DFT results

* Ta5Cd2C3 [R-3m]: PET-OMAD-S (machine-learned potential) volume 14 Å3/atom
* GaB3N2P2, nanosheet, +2% in-plane uniaxial strain perpendicular to the shortest lattice vector: LAK theoretical energy gap 2.0 eV
* TiNi2In [P4/mmm]: RPA@r2SCAN E_form -0.4 eV per atom [measured: TiNi2In (Fm-3m): formation enthalpy = -114 kJ/mol (by high-temperature direct reaction calorimetry)]
* Ca2Ga2O5 [Ima2], uniaxial [010] strain of -1.2%: HSE06 theoretical energy gap 4.0 eV
* B3Al5As3Sb5 [R3m]: r2SCAN volume 23 Å3/atom
* TaCuSi [P63/mmc]: r2SCAN crystal density 10.71 g/cc, avg. NN distance rNN 2.393 Å, a-axis lattice constant 3.821 Å, unit-cell edge length c 6.686 Å, average of the 12 shortest interatomic distances from the Ta site 2.768 Å
* Hf4CN3 [C2/c], +1.5% shear, axes [010] and [100]: LAK N(E) within ~0.4 eV of EF 0.251 states/eV per atom
* brannerite-type ZnV2O6 [C2/m], +2% uniaxial strain along [001]: r2SCAN (remark: doubtful) harmonic average of the effective mass of holes over crystal directions 1.328 mₑ